crystal & space group & case & theory & remark & result & measured \\
\hline
Ti₃In & - & (101̄0) surface slab, ~10 Å thick, outermost In replaced by Al & PBEsol+DMFT & - & calculated band gap 0.00 eV & - \\
AgNCO & P2₁/m & Ni_Ag, substituted fraction x = 1/8 & rev-vdW-DF2 & - & lattice constant a 3.990 Å; lattice constant b 5.669 Å; lattice constant c 5.539 Å; mean distance from the doped site to its 2 nearest neighbours 1.915 Å; change in volume per atom -2.874 % & - \\
Zr₃PdZn₈ & Cm & - & r²SCAN & - & density of states within about 0.4 eV of the Fermi level 0.562 states/eV per atom & - \\
Mo₇Ni & Im3̄m & v_Mo⁰ (next to 8 Mo), in the molybdenum-rich limit, using a cell of 32 atoms & optB86b-vdW & doubtful: it includes the strain energy of another functional's geometry & defect formation energy 2.85 eV & - \\
Fr₂TaCl₆ & Fm3̄m & (111) facet, d_slab = 18.0 Å & PBEsol & - & work function 3.22 eV & - \\
ZrWSi & - & (001) surface slab, with a thickness of about 8 Å, orientation given in the ordered crystal's own axes & LDA & - & density of states within about 0.2 eV of the Fermi level 0.683 states/eV per atom & - \\
Y₂Ag₂Sn & P4/mbm & (100) facet, d_slab = 11.4 Å & HSE06 & doubtful: it includes the strain energy of another functional's geometry & surface energy 1.03 J/m² & - \\
Sr₃SiO & Pnma & - & HSE06 & - & calculated band gap 0.84 eV & band gap = 0.84 eV (powder, diffuse reflectance) \\
ordered Mg₀.₅Zn₀.₅S & Pna2₁ & Zn_Mg⁰, relative to the pure elements, supercell of 32 atoms & r²SCAN & - & defect formation energy 1.38 eV & - \\
Heusler ZrAu2In & Fm-3m & neutral H interstitial, 32-atom cell, from the pure elements & r²SCAN+D3(BJ)-ATM & doubtful & defect formation energy 1.15 eV & - \\
epsilon-Ti₂N & P4₂/mnm & Cd_Ti, substituted fraction x = 1/16 & rev-vdW-DF2 & - & density of states within about 0.4 eV of the Fermi level 0.584 states/eV per atom & - \\
Ca2VO3 & C2/m & Ti substituting for V, 1 in 8 & r²SCAN+rVV10 & - & net spin moment of the cell 1 μB; largest spin moment on one atom 2.298 μB & - \\